[PBE0-D3(BJ)/SMD//B3LYP-D4 with 12 explicit outer waters] aqueous complex formation ([Ca(H2O)8]^2+ + C2H3O2^- = [Ca(C2H3O2)(H2O)6]^+ + 2 H2O), ligand, in any protonation state: acetate (remark: the same calculation in ωB97M-V/SMD missed its lab check; the method's mean absolute error on like measurements is 2.2 log units): log10 of the binding constant at 25 °C = 4.6
[transition-state theory on r2SCAN+rVV10] bare W(110), bis(ethylbenzene)molybdenum adsorbed on a full inhibitor layer of trimethoxy(propyl)silane (bound by Si(nPr)(OMe)3 → SiC5H13O2* + CH2O* + ½ H2; 2.0 per nm²), 1.48 nm² cell (remark: not checked against measurements; the reference layer relaxed to a lower form; with estimated vibrations): Arrhenius activation energy of molecular desorption (250 °C) = 0.76 eV, log10 of the prefactor of molecular desorption in s⁻¹ (250 °C) = 18.4, log10 of the rate constant of molecular desorption in s⁻¹ (150 °C) = 9.4, log10 of the rate constant of molecular desorption in s⁻¹ (250 °C) = 11.1, log10 of the rate constant of molecular desorption in s⁻¹ (350 °C) = 12.3
[RPBE] the Σ19 (116)[1-10] symmetric tilt grain boundary in bcc Nb (remark: not checked against measurements): work of separation = 3.39 J/m²
[ωB97M-V//ωB97X-D3(BJ)] dissociation of CoH(CO)⁻ into Co(CO) and H⁻ in the gas phase (remark: not checked against measurements; the double hybrid and the other functionals disagree; spin-contaminated): dissociation energy at 0 K = 3.30 eV
[ωB97X-D3(BJ)] bimolecular gas-phase exchange SnCl2 + Zn(C2H5)2 → Sn(C2H5)Cl + Zn(C2H5)Cl: Sn-C distance (new bond in the first product) = 2.17 Å, Sn-C Mayer bond order (new bond in the first product) = 1.01, Hirshfeld charge on the Sn in the first product = 0.41 e, Zn-Cl distance (new bond in the second product) = 2.11 Å, Zn-Cl Mayer bond order (new bond in the second product) = 1.02, Hirshfeld charge on the Zn in the second product = 0.50 e
[RPBE//rev-vdW-DF2] reaction Ir(EtCp)(CO)2(g) + 1/4 O2(g) → Ir(s) + cyclo[C(CHCH3)CHCHCHCH](g) + 2 CO(g) + 1/2 H2O(g) (remark: this method missed its lab check, putting depositions too far uphill): electronic reaction energy = 1.11 eV, reaction free energy with each gas at 1 bar (200 °C) = -0.70 eV, reaction free energy with each gas at 1 bar (300 °C) = -1.04 eV, reaction free energy with each gas at 1 bar (400 °C) = -1.38 eV
[PBEsol ΔSCF on r2SCAN+rVV10 geometries] amorphous Si3N4 with NH2 and NH surface densities of 4.3 and 4.3 nm⁻², respectively, O atom (in C9H10O2Ru; bonded to C, and to Si of the surface) of reacted RuCpEt(CO)2 (inserted into a surface Si-N bond), coverage 0.86 per nm² (remark: not checked against measurements; one small patch, and a learned potential made the glass; the surface is metastable, as it has a lower form; other products may be lower): core-level O 1s binding-energy shift (relative to O bonded to C in gaseous RuCpEt(CO)2) = -2.76 eV
[DLPNO-CCSD(T)/CBS//B3LYP-D4 plus ωB97M-V/SMD solvation] Si–N scission reaction between F⁻ and a water-solvated silicon nitride cluster (Si(NH2)(OH)2-NH2), 3 further explicit waters, etchant at 1 mol/L, associative path (remark: this method missed its lab check; ωB97M-V's Si-N barriers are far below those from measured etch rates): Gibbs energy barrier at 25 °C (largest rise from the reactants or any minimum reached first) = 63.8 kJ/mol, log10 of the Eyring rate per bond in s⁻¹ (25 °C, 1 mol/L of etchant) = 1.6
[r2SCAN-D4/SMD//B3LYP-D4] the aqueous cleavage of the Si-O bond of Si(OH)3-OHf(OH)3 (a cluster model of a silicate of Hf) by HF, 3 further explicit waters, etchant at 1 mol/L, associative path (remark: this method missed its lab check; includes the metal's uptake of water; the metal may hold too few waters; forms with a further bridge, which can be much lower, were left out): Gibbs energy of the reactant complex relative to the separated reactants (25 °C) = -62.3 kJ/mol, Gibbs energy of the first transition state relative to the separated reactants (Si-F forms, 25 °C) = -20.0 kJ/mol, Gibbs energy of the first intermediate relative to the separated reactants (adduct, 25 °C) = -28.4 kJ/mol, Gibbs energy of the second transition state relative to the separated reactants (2 H transfers, 25 °C) = -8.6 kJ/mol, Gibbs energy of the second intermediate relative to the separated reactants (adduct, 25 °C) = -39.5 kJ/mol, Gibbs energy of the third transition state relative to the separated reactants (Si-O breaks, 25 °C) = -13.2 kJ/mol
[DFT-HSE06] Al2O3/Si(001) interface, O atom (bonded to 2 Al at 1.70 Å with an angle of 136°; 3.6 Å into the amorphous Al2O3 from the interface) in a stack (remark: one small model of the interface): intrinsic-atomic-orbital (IAO) charge of O (ground state) = -0.97 e
[ωB97M-V//ωB97X-D3(BJ)] gas-phase dissociation AuMe(N2)⁻ → Au(N2)⁻ + CH3 (remark: not checked against measurements): dissociation energy at 0 K = 1.21 eV
[r2SCAN on HSE06 geometries] diamond cubic Si (Fd-3m), interstitial C next to interstitial F, charge 0, spin 1/2, about Cs symmetry, nucleus: Si with 1 C at 1.85 Å and 3 Si at 2.34 to 2.46 Å, 1.85 Å from the atom with the most spin (remark: sensitive to the k-mesh; the isotropic part lacks core polarization): isotropic ²⁹Si hyperfine coupling a = 31.2 MHz, axial ²⁹Si hyperfine coupling b (A∥ = a + 2b) = -0.71 MHz
[r2SCAN+rVV10] clean Cu(111), reaction Mo(CO)6 → Mo(CO)5* + CO* (dissociative adsorption), 0.88 nm² cell: zero-point correction to the adsorption energy before reaction = -0.06 eV, zero-point correction to the reaction energy (from the separated reactants to the product) = -0.04 eV
[DFT-r2SCAN] LaIr5 (P6/mmm): lattice constant a = 5.353 Å, lattice constant c = 4.304 Å [measured: a = 5.399, c = 4.203 Å (diffraction)]
[r2SCAN+rVV10//rev-vdW-DF2] Co(iPr-amd)2 adsorbed on Si-terminated CoSi2(111) precovered with 5.4 Cl per nm², 1.49 nm² cell, iPr-amd: N,N'-diisopropylacetamidinate (remark: the same calculation in rev-vdW-DF2 missed its lab check on clean surfaces; includes a transfer of charge that depends on the cell, and is probably overstated; may be bound too weakly, as this method favours another spin; it binds differently on the clean surface): change in adsorption energy from the clean surface (positive if weaker) = 1.28 eV
[optB88-vdW//rev-vdW-DF2] the reaction MoO(NH)Cl3* → MoONCl3* + H* on Mo/N-terminated β-Mo2N(001) (remark: this method puts whole depositions too far uphill): reaction energy (each species adsorbed separately) = 0.64 eV
[r2SCAN ΔSCF] ordered Hf0.5Zr0.5O2 (Pc), V_O–V_Zr complex, polar orthorhombic phase, Hf and Zr in alternate (001) planes, charge -2, on the O site with 2 Zr at 2.04 to 2.16 Å and 1 Hf at 2.13 Å, atom: Zr with 6 O at 2.00 to 2.26 Å, 2.4 Å from the defect (remark: such values missed their lab check, which had only other elements): core-level Zr 3d binding-energy shift (relative to the perfect crystal) = -0.21 eV, initial-state part of the Zr 3d shift (relative to the perfect crystal) = -0.22 eV, final-state (screening) part of the Zr 3d shift (relative to the perfect crystal) = 0.01 eV
[r2SCAN with semicore states] amorphous In-Zn oxide (In:Zn = 1:1), O atom (bonded to 2 In and 1 Zn at 2.02 to 2.22 Å), defect-free, quenched sample 3 (remark: such values missed their lab check; a learned potential made the glass): quadrupole coupling C_Q of ¹⁷O = 2.21 MHz
[transition-state theory on optB88-vdW//r2SCAN+rVV10] clean TiN(100), tricarbonyl(trimethylenemethane)ruthenium adsorbed on a full inhibitor layer of 1-hexyne (bound by BuCCH → C6H9* + ½ H2; 5.6 per nm²), less one molecule per cell,, 1.78 nm² cell, gas at 10 Pa (remark: not checked against measurements; with estimated vibrations): log10 of the equilibrium fractional coverage by the intact molecule, ignoring reactions (250 °C) = -7.4
[LAK] La2BiN (P4/nmm), r2SCAN structure (remark: without dispersion, so weakly bound layers or chains may lie too far apart; its Fermi surface is small, so slight doping could change this greatly; it has a gap, or nearly one, in some functional, so may be no metal): mean Fermi velocity = 2.68 ×10⁵ m/s
[HSE06 on r2SCAN geometries] amorphous indium gallium zinc oxide with an atomic ratio of In:Ga:Zn = 2:1:3, In atom (neighbours O at 2.07, 2.12, 2.24, 2.25, 2.28 and 2.34 Å; nearest metal Zn at 3.00 Å; 3.44 Å from the defect) at interstitial H (charge 0; as H on metal; nearest metals Zn at 1.7 Å, Zn at 1.7 Å, Zn at 2.6 Å, Zn at 2.8 Å and Zn at 3.1 Å) (remark: a learned potential made the glass; this method's Ga and In couplings were 30 to 70% too small in two measured radicals; the isotropic part lacks core polarization; this form is never the stable one in HSE06): isotropic ¹¹⁵In hyperfine coupling = -29.2 MHz, principal ¹¹⁵In hyperfine value (smallest in size) = -28.3 MHz, principal ¹¹⁵In hyperfine value (middle in size) = -29.0 MHz, principal ¹¹⁵In hyperfine value (largest in size) = -30.2 MHz
[DD-PBE0 on HSE06 geometries] α-Al2O3, point defect V_Al, charge +2, spin 3/2, about C1 symmetry (remark: a lower, rearranged state exists; the state is in doubt): net spin on all the Al atoms = -0.05 electrons, net spin on all the O atoms = 3.05 electrons
[ωB97M-V/SMD//B3LYP-D4] In(OH)2(H2O)–NH2 + H2O (aqueous In–N cleavage, InN cluster model), 3 further explicit waters, in pure water, hydrolysis (remark: this method missed its lab check; the metal has fewer neighbors than in many solids, so may react far more easily than its film; the metal may hold too few waters; ωB97M-V's barriers on metals are below measured ones): Gibbs energy barrier at 25 °C (largest rise from the reactants or any minimum reached first) = 41.7 kJ/mol, log10 of the Eyring rate per bond in s⁻¹ (25 °C, in pure water) = 5.5
[r2SCAN+rVV10 with HSE06 band edges] cristobalite-like GeSe2 (I-42d), point defect Si_Se (remark: a further charge may be stable): highest stable charge = 2 e, lowest stable charge = -2 e